Computed values

TiSnO4 (I41/a) by DFT (PBEsol) → volume per atom 10.6 Å³ per atom
rhombohedral Ag3CuO2 (R-3m) by r2SCAN meta-GGA → volume per atom 16.6 Å³ per atom
tetragonal ordered Ti0.5Zr0.5O2 (I-4m2) by DFT (PBE) → volume per atom 13.1 Å³ per atom
orthorhombic ordered Ga0.8Al0.2Sb (Imm2) by DFT-LDA → volume per atom 27.9 Å³ per atom
zinc-blende AgBr by GFN1-xTB (tight binding) → volume per atom 31.6 Å³ per atom [experimental value: AgBr (Fm-3m): volume 24.04 Å³/atom (diffraction)]
Cr (Im-3m) by DFT (PBEsol) → volume per atom 11.1 Å³ per atom [experimental value: volume 11.99 Å³/atom (diffraction)]
monoclinic Sn3HfS4Se4 (Pm) by PBE+D3(BJ) → volume per atom 24.0 Å³ per atom
orthorhombic TaAlO4 (Cmc21) by DFT (PBE) → volume per atom 12.2 Å³ per atom [experimental value: TaAlO4 (C2/m): volume 11.73 Å³/atom (diffraction)]
Nowotny–Juza ZnLiP by DFT (PBE) → volume per atom 15.8 Å³ per atom [experimental value: volume 16.08 Å³/atom (diffraction)]
tetragonal WSiC2 (P-4m2) by DFT (PBE) → volume per atom 12.1 Å³ per atom
rhombohedral GaAlInScO6 (R3) by MACE-MPA-0 (machine-learned potential) → volume per atom 10.9 Å³ per atom
rock-salt AgCl (Fm-3m) by PET-OMAD-S (machine-learned potential) → volume per atom 20.2 Å³ per atom [experimental value: volume 21.33 Å³/atom (diffraction)]
Sn4S5Se3 (R3m) by MACE-MPA-0 (machine-learned potential) → volume per atom 25.4 Å³ per atom
monoclinic ordered W0.5Mo0.5SSe (Cm) by MACE-MPA-0+D3(BJ) (machine-learned potential) → volume per atom 19.0 Å³ per atom
Ga4Al2Sb2PN3 (Pm) by DFT (PBEsol) → volume per atom 18.2 Å³ per atom
15R-ZnS (R3m) by MACE-MPA-0+D3(BJ) (machine-learned potential) → volume per atom 19.5 Å³ per atom [experimental value: volume 19.85 Å³/atom (15-layer polytype, diffraction)]